DFT results

r²SCAN predicts that MgCdZn4S6 [Pmm2, no. 25] has a heat of formation of -1.07 eV atom⁻¹.
GGA-PBEsol predicts that HfZr2PbO8 [I-42m] (at 2.5 GPa) has a calculated E_gap of 2.18 eV.
DFT-LDA gives Sc3Sb2 [R-3m, no. 166] (lattice parameters set to Sc3Bi2 values) a density of states N(E) averaged over approximately E_F ± 0.2 eV of 1.078 states/eV per atom.
PET-MAD-S 1.6 (machine-learned potential) predicts that Al5N2AsSb2 [Cm] has a compression modulus of 89 GPa.
HSE gives Mg3BN3 [P4/mmm, no. 123] (ε_biax = -1.6% in the (001) plane) a calculated E_gap of 1.53 eV.
rVV10 predicts that RbTaOBr4 [C2] has an effective mass of electrons of 1.16 m_0.
As measured, MgTiO3 (R-3) has a volume of 10.25 Å³/atom (diffraction). SCAN predicts that lithium niobate-type MgTiO3 has an atomic volume of 10.1 Å³ per atom.
BEEF-vdW gives MgAuCuSn [F-43m] (on the lattice of MgNiCuSn) a density of states N(E) averaged over approximately E_F ± 0.2 eV of 0.261 states/eV per atom and a Fermi velocity averaged over the Fermi surface of 9.999 10⁵ m/s.
HSE gives InGa2B2As5 [R3m] (at 6 GPa) a calculated smallest valence-to-conduction band gap at the same k-point of 0.341 eV.
PET-OMat-S (machine-learned potential) predicts that NiHfN2 [I41/amd] (remark: not the ground state) has a compression modulus of 162 GPa.
GGA-PBEsol predicts that HfTi3N4 [Pmmm] has a heat of formation of -1.89 eV atom⁻¹.
HSE12s gives ordered Hf1.5Ti0.5Pd [P4mm, no. 99] a calculated E_gap of 0.00 eV.
SevenNet-0 (machine-learned potential) gives CdIrNiPb [F-43m, no. 216] a frequency of the lowest Γ-point optical mode (negative values denote imaginary frequencies) of 50.89 cm⁻¹.
SevenNet-l3i5 (machine-learned potential) gives LaTiBiO6 [P312, no. 149] an atomic volume of 14.7 Å³ per atom.
HISS gives Mg2C3 [C2/m] (-1.5% biaxial strain in the (100) plane) a calculated E_gap of 3.03 eV.
MACE-MPA-0 (machine-learned potential) predicts that CdMg3ZnS2Te3 [Cm, no. 8] (-2.4% (001) biaxial strain, out-of-plane dimension fixed) has a strain energy of 10.34 meV per atom and an average in-plane stress (σ_xx + σ_yy)/2 (tensile > 0) of -2.467 GPa.